Q: What does DFT-r2SCAN give for NiAs-type SnCu (space group P63/mmc)?
A: The density of states within about 0.2 eV of the Fermi level is 0.299 states/eV per atom, the mean Fermi velocity is 11.72 10⁵ m/s, the Drude plasma energy (mean over directions) is 8.250 eV, the Drude plasma energy (in the basal plane) is 8.569 eV, the Drude plasma energy (along c) is 7.571 eV and the resistivity times mean free path, ρλ (mean over directions) is 9.215 10⁻¹⁶ Ω m².

Q: What does rigid-ion Morse (force field) give for 3R-AlCuO₂?
A: The elastic constant C11 is 288.9 GPa, the elastic constant C12 is 107.0 GPa, the elastic constant C13 is 52.28 GPa, the elastic constant C33 is 778.8 GPa and the elastic constant C44 is -28.58 GPa.

Task: estimate the DFT (LDA) result for Ga₂InN₄Sc (space group Cmmm).
Answer: density of states within about 0.2 eV of the Fermi level 0.104 states/eV per atom

Task: estimate the DFT-PBEsol result for CaGaHSi (space group P3m1).
Answer: volume 16.4 Å³/atom
When it is measured, the volume is 17.26 Å³/atom (diffraction).